Calculated properties

Calculations on Sn2P2S6 [Pc] with r2SCAN+rVV10 yield a formation energy of -0.43 eV per atom. Calculations on KGe₃₀MoTe₈Se₂₄ [Cm] with r2SCAN+rVV10 yield a formation energy of -0.16 eV per atom. With r2SCAN+rVV10, we obtain for RbKNa₂Bi₂Si₂O₇(CO₃)₂ [P1̄] a formation energy of -2.08 eV per atom. With r2SCAN, we obtain for Mg₁₅PdHf₁₆N₃₂ [I4̄m2] a formation energy of -1.62 eV per atom. Calculations on Nb₂N₃ [Pnma] with r2SCAN yield a formation energy of -1.13 eV per atom. With r2SCAN+rVV10, we obtain for Pb2Hf2Ge11O30 [P-31m] a formation energy of -2.02 eV per atom. Calculations on ScAl₃O₆ [Pna2₁] with r2SCAN yield a formation energy of -3.41 eV per atom. Calculations on Co₇AuAs₁₆O₄₈ [C2/m] with HSE06 yield a formation energy of -1.26 eV per atom. With rev-vdW-DF2, we obtain for YAsS₃ [Cmc2₁] a formation energy of -1.12 eV per atom. Calculations on indium(III) selenide [R3m] with r2SCAN+rVV10 yield a formation energy of -0.67 eV per atom. In experiments on it, the formation enthalpy is -275.8 kJ/mol (recommended value from an assessment of experiments). Calculations on PbZn(BO₃)₂ [P2/c] with r2SCAN+rVV10 yield a formation energy of -1.97 eV per atom. Calculations on LaBi₇Fe₆(BO₃)₁₄ [R3̄] with r2SCAN+U yield a formation energy of -2.21 eV per atom.